DFT results

Calculations on CdScS2Cl in P2/m with r²SCAN yield a mean distance d_avg of the 4 nearest atoms from the Sc site of 2.517 Å.
With GGA-PBEsol, we obtain for NaSnN in P63mc a theoretical minimum direct energy gap of 1.368 eV.
With GGA-PBE, we obtain for Ni3Cu3Sn2 in R-3m (under 15 GPa) a unit-cell parameter a of 4.148 Å, a lattice parameter c of 20.33 Å, a density of 9.931 g/cm³, an average nearest-neighbor distance of 2.494 Å, a minimum first-shell distance around Cu of 2.458 Å and a d_max from Cu to its first coordination shell of 2.911 Å.
Calculations on CuAu-ordered GaP0.5As0.5 with r²SCAN yield a frequency of the lowest Γ-point optical mode (negative values denote imaginary frequencies) of 94.77 cm^-1.
Calculations on Ga2TeSe in P-6m2 (at 4 GPa) with GW (G0W0@PBE) (remark: doubtful: the step to a band edge, which was taken from another method's bands, may not hold here) yield a theoretical energy gap of 0.53 eV. Measurements on GaTe0.5Se0.5 (alloy, monoclinic, C2/m) find a band gap of 1.8 eV (nanostructure, photoluminescence).
With r²SCAN0, we obtain for ZrTiSi2O8 in P1 a theoretical energy gap of 6.95 eV.
With PET-OMat-S (machine-learned potential), we obtain for B2 ScCu a Hill shear modulus of 36.69 GPa, a VRH-averaged elastic modulus E of 96.34 GPa, an elastic tensor component C11 of 117.9 GPa, an elastic tensor component C12 of 69.85 GPa and an elastic tensor component C44 of 48.74 GPa.
With GGA-PBE, we obtain for InPS3 in C2/m (cell parameters taken from AgPS3) an orientationally averaged effective hole mass (harmonic average) of 1.059 m0.
Calculations on SnGeSi4 in P3m1 (uniaxial strain ∥ [1-100]: +0.75%) with HSE (remark: doubtful: the step to a band edge, which was taken from another method's bands, may not hold here) yield a theoretical minimum direct energy gap of 0.784 eV.
Calculations on CuZn2O3 in I-4m2 with GGA-PBE (remark: doubtful: it includes the strain energy of another functional's geometry) yield a formation energy of -1.02 eV/atom.
With GGA-PBE, we obtain for Pd3Sn in Pm-3m (on the lattice of Ti3Sn) a longitudinal sound speed in the polycrystalline material of 3.670 km/s, a polycrystalline shear wave velocity of 1.922 km/s and a Debye temperature from elastic constants of 243.4 K.
Calculations on ordered Hf0.5Ti0.5S2 in P-3m1 ((0001) in-plane biaxial strain of -1%) with r²SCAN+D3(BJ) yield a unit-cell parameter a of 3.487 Å, a lattice parameter c of 11.58 Å, a density of 4.827 g/cm³, an average nearest-neighbor distance of 2.471 Å, a minimum first-shell distance around Hf of 2.505 Å and a d_max from Hf to its first coordination shell of 2.505 Å.
With r²SCAN, we obtain for K3Sb2Cl9 in P321 ((0001)-plane biaxial strain: +3%, cell clamped out of plane) an average nearest-neighbor distance of 2.735 Å, a minimum first-shell distance around K of 3.088 Å and a d_max from K to its first coordination shell of 3.482 Å.
Calculations on MgZn2O3 in Imm2 (+2% [010] uniaxial strain, lateral dimensions fixed) with rigid-ion Morse (force field) yield a strain-induced change in total energy of 3.027 meV/atom and a uniaxial stress (+ tensile, − compressive) of 4.053 GPa.
Calculations on Ti4CN3 in Cmmm ((100) in-plane biaxial strain of +1%) with GGA-PBE yield a unit-cell parameter a of 6.009 Å, a lattice parameter b of 8.624 Å, a lattice parameter c of 3.044 Å, a density of 5.168 g/cm³, an average nearest-neighbor distance of 2.134 Å and a minimum first-shell distance around C of 2.129 Å.
With PBE+D3(BJ), we obtain for CdZnAsCl in P3m1 a theoretical energy gap of 0.00 eV.
Calculations on HfZrSi2Se8 in C222 with r²SCAN yield a theoretical energy gap of 0.74 eV.
With optB88-vdW, we obtain for Sc3V3Bi2 in Amm2 (at 2 GPa) (remark: doubtful) a DOS near EF (about ±0.2 eV) of 1.140 states/eV per atom.
With GGA-PBEsol, we obtain for TaWMo2C4 in P-6m2 (+1.5% uniaxial strain along [1-100]) a DOS near EF (about ±0.2 eV) of 0.304 states/eV per atom, a strain-induced change in total energy of 0.749 meV/atom and a uniaxial stress (+ tensile, − compressive) of 1.770 GPa.
Calculations on ordered Sn0.25Si0.75 in P3m1 (cell parameters taken from GeSi3) with PET-MAD-S 1.6 (machine-learned potential) yield a bulk elastic modulus of 120 GPa.
Calculations on ordered Ga0.5Al0.5Bi in P3m1 with DFT-LDA (remark: without LO-TO splitting) yield a highest Γ-point phonon frequency of 294 cm^-1.
Calculations on MgSnO3 (magnesium metastannate) in R32 (uniaxial strain ∥ [11-20]: +2.4%) with DFT-LDA yield a volume of 11.1 Å³ per atom.
With GGA-PBEsol, we obtain for ordered NbAs0.5P0.5 in Imm2 ((100) in-plane biaxial strain of +1%) a d_max from As to its first coordination shell of 2.620 Å and a strain along the (100) plane normal of -0.833 %.
Calculations on La2MnCoSi2 in P-4m2 with MACE-MPA-0 (machine-learned potential) yield an elastic tensor component C44 of 19.45 GPa, an isotropic Poisson ratio (VRH) of 0.229, a longitudinal sound speed in the polycrystalline material of 3.595 km/s, a polycrystalline shear wave velocity of 2.131 km/s and a Debye temperature from elastic constants of 256.6 K.
With GGA-PBEsol, we obtain for YSc2Al2N5 in R-3m a formation energy of -1.63 eV/atom.
Calculations on Mn2FeNi in P4/mmm (-0.75% biaxial strain in the (100) plane) with GGA-PBEsol yield a DOS near EF (about ±0.2 eV) of 0.996 states/eV per atom, an average Fermi velocity of 2.346 10⁵ m/s, a spin polarisation in the vicinity of the Fermi level of 28.47 %, a maximum spin magnetic moment on a single atom of 2.776 Bohr magnetons, a strain-induced change in total energy of 0.741 meV/atom and an average in-plane normal stress (+ tensile, − compressive) of -1.149 GPa.
Calculations on CuSeO4 (copper selenate) in Cmcm with GGA-PBEsol yield a net magnetic moment μ of 0.17 μB/atom.
With MACE-MPA-0+D3(BJ) (machine-learned potential), we obtain for TlAlSb2 in P-4m2 (cell parameters taken from InAlSb2) a frequency of the lowest Γ-point optical mode (negative values denote imaginary frequencies) of 39.14 cm^-1.
Calculations on Li2Cd2NSb in R3m with GGA-PBEsol yield a DOS near EF (about ±0.2 eV) of 0.202 states/eV per atom.
Calculations on anatase titanium dioxide in I41/amd ((001) in-plane biaxial strain of +1%) with GFN1-xTB (tight binding) yield a strain-induced change in total energy of 1.349 meV/atom and an average in-plane normal stress (+ tensile, − compressive) of 2.103 GPa.
With GGA-PBEsol, we obtain for CoNi2Cu2 in R3m ((0001)-plane biaxial strain: +1.5%, cell clamped out of plane) a net magnetic moment μ of 0.46 μB/atom.
With vdW-DF-cx, we obtain for OsSnS in Pmn21 a theoretical minimum direct energy gap of 0.900 eV.